First-principles data

We ran HSE06 on Al₂VO₈P (space group C2) and found that its cell volume per atom is 17.7 Å³/atom. When yttrium zinc antimonide (Y₂ZnSb₄) (space group I-4m2) is calculated with r2SCAN, the G-modulus is 32 GPa and the elastic modulus (E) is 81 GPa. When francium copper oxide (Fr₅Cu₄O₉) (space group Immm) is calculated with r2SCAN, the crystallographic density D_x is 5.86 g/cm3 and the energy above the lowest-energy combination of other phases is 81 meV per atom. When NaFeO₂ (sodium ferrite) (space group P4₁2₁2) is calculated with r²SCAN+U, the maximum altermagnetic spin splitting is 0.26 eV, the average AM spin splitting is 0.026 eV and the energy by which the lowest altermagnetic ordering is favored over its best non-AM competitor is 64.9 meV per magnetic atom. When Na₂ReBr₆ (sodium hexabromorhenate(IV)) (space group R-3) is calculated with r²SCAN+rVV10, the cell volume per atom is 28.3 Å³/atom. When ZrCl₂ (zirconium(II) chloride) (space group P-1) is calculated with r²SCAN+D4, the largest atom-resolved magnetic moment is 0.36 μB, the saturation magnetisation μ_0M_s is 0.00 T and the FM stabilisation energy against the most favourable competing order is -27 meV per magnetic atom. We ran r2SCAN on NiGeTeO₆ (space group R3) and found that its largest atom-resolved magnetic moment is 1.62 μB, its saturation magnetisation μ_0M_s is 0.24 T and its FM stabilisation energy against the most favourable competing order is 0.0 meV per magnetic atom. In the lab, TaSbO4 (Pna21) shows a band gap of 3.7 eV (powder, diffuse reflectance). We ran DD-r²SCANH with spin-orbit coupling on stibiotantalite (TaSbO₄) and found that its theoretical electronic band gap is 4.67 eV. When barium lanthanum sulfide (BaLa₂S₄) (space group I-42d) is calculated with r²SCAN+rVV10, the cell volume per atom is 25.3 Å³/atom. When chalcopyrite copper thiogallate is calculated with r2SCAN, the net magnetic moment μ is 0.00 μB/atom. When Zr3Os3Si2B (space group P-62m) is calculated with r2SCAN, the crystallographic density D_x is 11.19 g/cm3, the energy above the lowest-energy combination of other phases is 37 meV per atom, the cohesive energy (E_coh) is 7.15 eV atom⁻¹ and the density of states at the Fermi energy is 0.38 per eV per atom. We ran r2SCAN on gadolinium molybdenum beryllium boride (GdMo₂BeB₅) (space group P6₃/mmc) and found that its net magnetic moment μ is 0.00 μB/atom.